Computed values

With HSE06, we obtain for Zn2SnSe4 (space group I-42m) a calculated minimum direct band gap of 2.06 eV and a D_calc of 5.11 g/cm³. Calculations on LuSbO4 (space group C2/c) with HSE06 yield a calculated minimum direct band gap of 4.07 eV. Calculations on EuH2S2 (space group P-3m1) with r2SCAN+rVV10 yield a calculated minimum direct band gap of 0.40 eV. Calculations on LaBiOS2 (space group P4/nmm) with r2SCANh yield a calculated minimum direct band gap of 1.40 eV, a D_calc of 6.18 g/cm³ and a ΔE vs. competing phases of -5 meV/atom. When it is measured, the band gap is 1.1 eV (layered BiS2-type, ceramic, 300 K, ultraviolet photoemission). With HSE06, we obtain for Rb2MoO4 (space group C2/m) a calculated minimum direct band gap of 6.11 eV. Calculations on PbB2O3F2 (space group P31m) with HSE06 yield a calculated minimum direct band gap of 6.94 eV. Calculations on CuI (copper monoiodide) (space group Pa-3) with r2SCAN+rVV10 yield a calculated minimum direct band gap of 1.18 eV. Measurements on CuI (F-43m) find a band gap of 2.95 eV (298 K). Calculations on HfSe2S3 (space group Cmcm) with HSE06 yield a calculated minimum direct band gap of 0.18 eV. Calculations on TlLaO2 (space group P63/mmc) with HSE06 yield a calculated minimum direct band gap of 2.70 eV and a D_calc of 8.05 g/cm³. Calculations on Tl3Hg2Sc2F11 (space group C2/m) (no spin) with r2SCAN+rVV10 yield a calculated minimum direct band gap of 2.83 eV. Calculations on AgBeP (space group P4/nmm) with HSEsol yield a calculated minimum direct band gap of 1.90 eV, a D_calc of 5.57 g/cm³ and a ΔE vs. competing phases of 121 meV/atom. Calculations on Hg3F2 (space group Pa-3) with HSE06 yield a calculated minimum direct band gap of 2.72 eV. With r²SCAN, we obtain for Na6CoO4 (space group P63mc) a calculated minimum direct band gap of 0.52 eV. Calculations on Na4P2S7 (space group Fmm2) with HSE06 yield a calculated minimum direct band gap of 3.36 eV. With PBE0, we obtain for BeP2O6 (beryllium polyphosphate) (space group P43212) a calculated minimum direct band gap of 8.73 eV and a D_calc of 2.50 g/cm³. Calculations on spinel NiFe2O4 (space group Fd-3m) with r²SCAN yield a calculated minimum direct band gap of 0.77 eV. Calculations on KIr(PO4)2 (space group C2/m) with r²SCAN yield a calculated minimum direct band gap of 0.45 eV. With HSE06, we obtain for Tl2AgCuTe2 (space group P4/nmm) a calculated minimum direct band gap of 1.26 eV. With HSE06, we obtain for BiNbO4 (bismuth orthoniobate) (space group Pnc2) a calculated minimum direct band gap of 4.33 eV. As measured, BiNbO4 (P-1) has a band gap of 3.36 eV (powder, diffuse reflectance). With HSE06, we obtain for RbAuSe (space group Cmcm) a calculated minimum direct band gap of 2.99 eV. Calculations on Cr2VO4 (space group I41md) with r2SCAN+U yield a calculated minimum direct band gap of 0.80 eV. With r2SCAN+rVV10, we obtain for Li3MoO4(OH) (space group R3m) a calculated minimum direct band gap of 4.14 eV. Calculations on LiCu2SbS4 (space group I-4) with HSE06 yield a calculated minimum direct band gap of 1.46 eV, a D_calc of 3.94 g/cm³ and a ΔE vs. competing phases of 8 meV/atom. Calculations on LiCdBO3 (lithium cadmium borate) (space group P-1) with r2SCANh yield a calculated minimum direct band gap of 4.03 eV, a D_calc of 4.53 g/cm³ and a ΔE vs. competing phases of -19 meV/atom. As measured, it has a density of 4.5 g/cm³ (α, triclinic). With HSE06, we obtain for AgHgAsSe3 (space group Cc) a calculated minimum direct band gap of 1.67 eV. With HSEsol, we obtain for K4GeSe4 (space group P-43m) a calculated minimum direct band gap of 2.49 eV, a D_calc of 3.15 g/cm³ and a ΔE vs. competing phases of 99 meV/atom. Measurements on K4GeSe4 (cubic) find a density of 3.155 g/cm³ (203 K, calculated from X-ray cell). Calculations on NaCuO (space group I4/mmm) with HSE06 yield a calculated minimum direct band gap of 2.82 eV. Calculations on BrF3 (space group Cmc21) with HSE06 yield a calculated minimum direct band gap of 4.38 eV. With HSE06, we obtain for Y3PS3 (space group R3c) a calculated minimum direct band gap of 1.59 eV. With PBE, we obtain for K3As7 (space group P-3) a calculated minimum direct band gap of 1.67 eV. With HSE06, we obtain for KAg4VO4 (space group F-43m) a calculated minimum direct band gap of 3.44 eV. With HSE06, we obtain for KMgInSb2 (space group I-4m2) a calculated minimum direct band gap of 0.63 eV.